Simulation summary

- SrHgAsH in P3m1: revTPSS volume 21.1 Å³/atom
- MgZnGeO4 in Imma: PET-OMat-S+D3(BJ) (machine-learned potential) volume 10.5 Å³/atom
- ordered Ga0.5Al0.5As0.5Sb0.5 in Pmc2_1: DFT (r2SCAN) volume 25.9 Å³/atom
- ordered In0.25Al0.75P0.5Sb0.25As0.25 in Cm: PET-OMAD-S (machine-learned potential) volume 24.2 Å³/atom
- Ni6In2N in Fm-3m: DFT (r2SCAN) volume 11.9 Å³/atom
- Al2As3In5P4 in R3m: GFN1-xTB (tight binding) volume 25.0 Å³/atom
- B2NP in I-42d, pressurized to 3 GPa: DFT (r2SCAN) volume 8.5 Å³/atom
- CrPdPt4 in Pmmm: hybrid DFT (HSE06) volume 15.0 Å³/atom
- Mn8Pd in I4/mmm: hybrid DFT (HSE06) volume 10.8 Å³/atom
- AuLiP2 in C2/m: PET-MAD-S 1.6 (machine-learned potential) volume 19.0 Å³/atom
- CGe3Pb4 in Amm2: DFT-PBEsol volume 29.6 Å³/atom
- NaNbTe2 in P-6m2: PET-OMat-S (machine-learned potential) volume 26.2 Å³/atom
- Mo2CrMn3 in R-3m, -0.5% biaxial strain in the (0001) plane: MS-PBEl volume 12.2 Å³/atom
- Mg2NF in I41/amd, at 5 GPa: OFR2 volume 10.4 Å³/atom [measured: Mg2NF (I41/amd) at ambient pressure: volume = 11.00 Å³/atom (diffraction)]
- AlBiInSb in Pmm2, biaxial ε∥ = -0.8%, (010) plane: DFT-PBEsol volume 32.9 Å³/atom
- PbHg2TeSSe in P21: DFT (r2SCAN) volume 31.8 Å³/atom
- AgAl4Ca in F-43m: AM05 volume 19.3 Å³/atom
- AlMo5W2 in I4/mmm: DFT (r2SCAN) volume 15.6 Å³/atom
- Cu2MgCl4 in P-42m: r²SCAN+D3(BJ) volume 21.5 Å³/atom
- OSr2Te in P4/nmm: DFT-PBEsol volume 26.3 Å³/atom
- ordered GaP0.75Sb0.25 in I-42m: PET-OMat-S (machine-learned potential) volume 22.9 Å³/atom
- chalcostibite CuS2Sb in Pnma, biaxial ε∥ = -1%, (001) plane: DFT-PBEsol volume 19.8 Å³/atom [measured: unstrained CuS2Sb (Pnma): volume = 20.69 Å³/atom (diffraction)]
- Al3PAsSb in Imm2: DFT (r2SCAN) volume 24.1 Å³/atom
- AuIn3Sb4 in I-42m: r²SCAN+SOC volume 33.6 Å³/atom